Calculated properties

Calculations on Sn2 Te6 Ti1 in P-31m, No. 162 with LDA (remark: doubtful: it relaxed to a cell whose proportions differ from the given one's by over 8%) yield a lowest Γ-point phonon frequency excluding acoustic modes (imaginary reported as negative) of 32.66 cm-1.
With BEEF-vdW, we obtain for Ag1 Ca3 Sn2 in P4/mmm, No. 123 a ΔEf of -0.51 eV atom⁻¹.
Calculations on Au2 Mo1 Ni1 in P4mm, No. 99 with r2SCAN yield a calculated energy band gap of 0.00 eV.
Calculations on Ca2 Pb1 Sb2 in Immm, No. 71 with optB86b-vdW yield a density of states within about 0.2 eV of the Fermi energy of 0.382 states/eV per atom.
With TM, we obtain for Hf2 O8 Si1 Sn1 in Immm, No. 71 a V/N of 11.2 Å³/atom.
Calculations on Ga2Sc2AlN5 in R3m (at 3 GPa) with DD-r²SCANH yield a calculated energy band gap of 1.98 eV.
With PBEsol, we obtain for Na1 P1 S1 Se2 in Immm, No. 71 a calculated energy band gap of 0.77 eV.
Calculations on In6 Li1 Zr1 in P4/mmm, No. 123 with PBEsol yield a ΔEf of -0.22 eV atom⁻¹.
With SCAN+rVV10, we obtain for Bi4 O4 Te3 in Amm2, No. 38 (in the unit cell of Bi4Se3O4) a density of states within about 0.4 eV of the Fermi energy of 0.111 states/eV per atom.
With r2SCAN, we obtain for B1 La1 Pt3 in Pm-3m, No. 221 a ΔEf of -0.73 eV atom⁻¹.
With HSEsol, we obtain for Al4 As1 S3 in I4/mmm, No. 139 (uniaxially strained by +2.4% along [001]) a V/N of 17.1 Å³/atom.
Calculations on C2 Ge1 Si1 in Ama2, No. 40 with HISS yield a calculated energy band gap of 0.00 eV.
Calculations on Hf2CoN in Cmcm (-1.6% uniaxial strain along [010]) with HSEsol yield a V/N of 13.3 Å³/atom.
With vdW-DF-C09, we obtain for Mg2Pd2Al in Immm a density of states within about 0.2 eV of the Fermi energy of 0.375 states/eV per atom.
With WC, we obtain for iridium oxide (IrO2) in P4_2/mnm, No. 136 (strained +3.38% in shear between [100] and [001]) a density of states within about 0.2 eV of the Fermi energy of 0.480 states/eV per atom, an E(ε) − E(0) of 4.235 meV/atom and a τ of 3.793 GPa.
Calculations on Cr2 Mo1 Rh9 in P-3m1, No. 164 with WC yield a density of states within about 0.4 eV of the Fermi energy of 0.973 states/eV per atom, a spin polarization ratio near the Fermi energy of 30.66 % and a largest local magnetic moment (spin contribution) of 2.193 μB.
With HSEsol, we obtain for La2PdSi3 in C2 a V/N of 21.2 Å³/atom.
With HSE06, we obtain for C2 In1 S1 Sc4 in P-6m2, No. 187 a density of states within about 0.2 eV of the Fermi energy of 0.124 states/eV per atom.
Calculations on Ba1 Ga4 O8 Sr1 in P-31m, No. 162 with EV93 yield a CBM effective mass of 0.38 m_0.
With r²SCAN+rVV10, we obtain for Hf1 Se2 Te2 Ti1 in P3m1, No. 156 (remark: without LO-TO splitting) a highest optical phonon frequency at Γ of 283 cm-1.
Calculations on Cd1 Pt1 W1 in P4/nmm, No. 129 with r2SCAN yield a C33 of 204.3 GPa, a C44 of 14.88 GPa, a Poisson's ratio (Voigt–Reuss–Hill average) of 0.375, an isotropic aggregate VP of 3.659 km s⁻¹, a vt (polycrystal) of 1.635 km s⁻¹ and a θD^el of 214.1 K.
With r2SCAN, we obtain for Ni5 Ti1 in Cmmm, No. 65 (remark: without LO-TO splitting) a highest optical phonon frequency at Γ of 281 cm-1.
With TASK, we obtain for In2Al3N5 in R-3m (at 5 GPa) a calculated direct band gap of 3.697 eV.
Calculations on Al2 Ga1 P2 Sb1 in I-4m2, No. 119 (-3.6% axial strain along [001] at fixed cross-section) with DD-RSH-CAM yield a calculated energy band gap of 1.53 eV.
With r2SCAN, we obtain for Mg1 Si1 Te4 Tl2 in I-42m, No. 121 (uniaxially strained by +1.5% along [100]) an E(ε) − E(0) of 0.552 meV/atom and a uniaxial stress (tension positive) of 0.358 GPa.
With PBEsol, we obtain for Ag1 Cu1 Hf4 in P4/mmm, No. 123 (remark: without LO-TO splitting) a highest optical phonon frequency at Γ of 161 cm-1.
Calculations on Mn4Fe2AlPb in I4/mmm with SevenNet-0 (machine-learned potential) yield a GH of 50.40 GPa, a Young's modulus E in the Hill approximation of 135.3 GPa, a maximum zone-centre phonon frequency ω_max of the modelled cell of 274.0 cm-1, a mixing energy relative to Mn2FePb and Mn2FeAl in the P4/mmm structure of 59.01 meV/atom, a Poisson's ratio (Voigt–Reuss–Hill average) of 0.342 and an isotropic aggregate VP of 4.911 km s⁻¹.
Calculations on aluminum niobate (AlNbO4) in P2/c, No. 13 with r²SCAN+D3(BJ) yield a lowest Γ-point phonon frequency excluding acoustic modes (imaginary reported as negative) of 157.8 cm-1, a relative permittivity εr (electronic contribution, averaged over directions) of 4.640 and a long-wavelength index of refraction (isotropic average) of 2.154.
With vdW-DF, we obtain for TiIrZn2 in F-43m a ΔEf of -0.49 eV atom⁻¹.
With DD-r²SCANH, we obtain for CsNaOsO4 in I-4 a calculated energy band gap of 4.98 eV.
Calculations on NiAs-type niobium monosulfide with PET-MAD-S 1.6 (machine-learned potential) yield a V/N of 15.7 Å³/atom. Measurements on it find a volume of 15.42 Å³/atom (diffraction).
With r2SCAN, we obtain for In1 Mn1 in P6/mmm, No. 191 (uniaxially strained by +1% along [11-20]) (remark: without LO-TO splitting) a highest optical phonon frequency at Γ of 249 cm-1.